Computed values

ordered Cs0.5Rb1.5CuP (Pm)
functional: DD-RSH-CAM
theoretical largest energy gap near the Fermi level: 2.233 eV
theoretical energy gap between occupied and unoccupied states: 2.233 eV

ordered Ti2Mo0.5W0.5Cr3 (I4/mmm)
functional: DFT-HSE06
remark: doubtful: a missing or small moment may come from starting with too little spin, or none
E_f: 0.63 eV/atom

ZrTiSb2 (P21), (001) surface, 11.0 Å film
functional: DFT-HSE06
remark: doubtful: it includes the strain energy of another functional's geometry
surface formation energy: 1.49 J/m²

GdY3Cu2O8 (gadolinium yttrium copper oxide) (Amm2)
functional: MACE-MPA-0 (machine-learned potential)
atomic volume: 12.8 Å3/atom

Ba2RuFeO6 (barium ruthenium iron oxide) (Fm-3m)
functional: DFT-PBEsol
remark: not the ground state; doubtful
DOS near E_F (about ±0.4 eV): 0.561 states/eV per atom
degree of spin polarisation around E_F: 43.33 %

MgAuZn2 (I-4m2), (100) surface, 6.1 Å film
functional: rev-vdW-DF2
remark: doubtful: it includes the strain energy of another functional's geometry
surface formation energy: 1.02 J/m²

L12 Rh3Ta (Pm-3m), vanadium atom occupying a tantalum lattice site, 1 of 8 replaced
functional: DFT-r2SCAN
DOS near E_F (about ±0.4 eV): 0.583 states/eV per atom

Zr-Ti compound ZrTi5 (P-62m)
functional: DFT-HSE06
remark: doubtful: it includes the strain energy of another functional's geometry
E_f: 0.03 eV/atom

ilmenite NiTiO3 (R-3)
functional: N12-SX
largest atomic spin magnetic moment: 1.691 μ_B
median photon energy hν for optical transitions: 7.817 eV
measured: ordered moment 2.3 μB (for Ni, neutron diffraction)

Y-Pt-Al compound Y4PtAl3 (Pmm2)
functional: r2SCAN+SOC
DOS near E_F (about ±0.4 eV): 0.759 states/eV per atom

Sr2IrGe (strontium iridium germanide) (Amm2), neutral V(Sr) (next to 4 Ge and 3 Ir), vs. pure elements, 32 atoms/cell
functional: DFT-r2SCAN
remark: doubtful: it includes the strain energy of another functional's geometry
formation energy E_f: 2.07 eV

Sc-Cu-In compound ScCuIn (P-62m), (10-10) facet, 19.0 Å slab
functional: DFT-PBEsol
electron work function: 3.80 eV

NbTa2SiC4 (P3m1), P(C) (next to 1 Nb and 3 Ta), 1 of 16 replaced
functional: DFT-PBEsol
substitutional energy: 0.61 eV

Fe-Ir-Co compound FeIr4Co3 (C2/m)
functional: optPBE-vdW
DOS near E_F (about ±0.4 eV): 1.416 states/eV per atom
degree of spin polarisation around E_F: -2.12 %
largest atomic spin magnetic moment: 2.431 μ_B

Fe-Co-Ga compound FeCo2Ga (Fm-3m)
functional: rev-vdW-DF2
magnetic moment: 1.24 μ_B/atom
measured: net moment 1.26 μB/atom

Au-Sn-Bi compound AuSnBi (P3m1), (11-20) facet, 8.4 Å slab
functional: DFT-PBEsol
surface formation energy: 0.68 J/m²